DFT results

MACE-MPA-0 (machine-learned potential) run on Pt₇Ge₄ in Imm2 finished: volume = 16.6 Å³/atom
DFT-PBEsol run on Rh4NiMn5 in P3m1 finished: volume = 11.7 Å³/atom
DFT-PBEsol run on ordered Pb₂Se₂.₅S₀.₅ in C2/m finished: volume = 27.9 Å³/atom
vdW-DF-cx run on InTi₄N₂S in P-6m2, +2.4% biaxial strain in the (11-20) plane finished: volume = 13.5 Å³/atom
DFT-r2SCAN run on Sc₆GeTe₃Se₂ in C2/m finished: volume = 23.0 Å³/atom
DFT-PBEsol run on Ag₂C₃S₃ in P-1 finished: volume = 17.1 Å³/atom
DFT-r2SCAN run on InRhFeHf in P-42m finished: volume = 15.7 Å³/atom
r²SCAN-L run on LiIrNiGa in F-43m finished: volume = 12.3 Å³/atom
DFT-PBEsol run on V5Te4 in I4/m, at 3 GPa finished: volume = 18.9 Å³/atom
DFT-r2SCAN run on SnCuZr in Pnma finished: volume = 18.7 Å³/atom
DFT-PBEsol run on SnRb₂H₅F in I4mm finished: volume = 16.9 Å³/atom
PET-OMat-S (machine-learned potential) run on rocksalt PbS finished: volume = 27.0 Å³/atom; vs measured: volume = 26.15 Å³/atom (diffraction)
DFT-r2SCAN run on ordered Ge₆.₅Si₀.₅C in Cm, -3% uniaxial strain along [001] finished: volume = 19.2 Å³/atom
CHGNet 0.3.0 (machine-learned potential) run on Nb4Ir4Ga2BiSb in I-4 finished: volume = 19.5 Å³/atom
PET-OMat-S (machine-learned potential) run on ordered AlTe₀.₅S₀.₅ in P4/mmm finished: volume = 21.8 Å³/atom
PET-MAD-S 1.6+D3(BJ) (machine-learned potential) run on C₂₂H₁₂S₄ in P-1, at 1 GPa finished: volume = 10.1 Å³/atom; vs measured: C22H12S4 (P-1) at ambient pressure: volume = 10.92 Å³/atom (93 K, diffraction)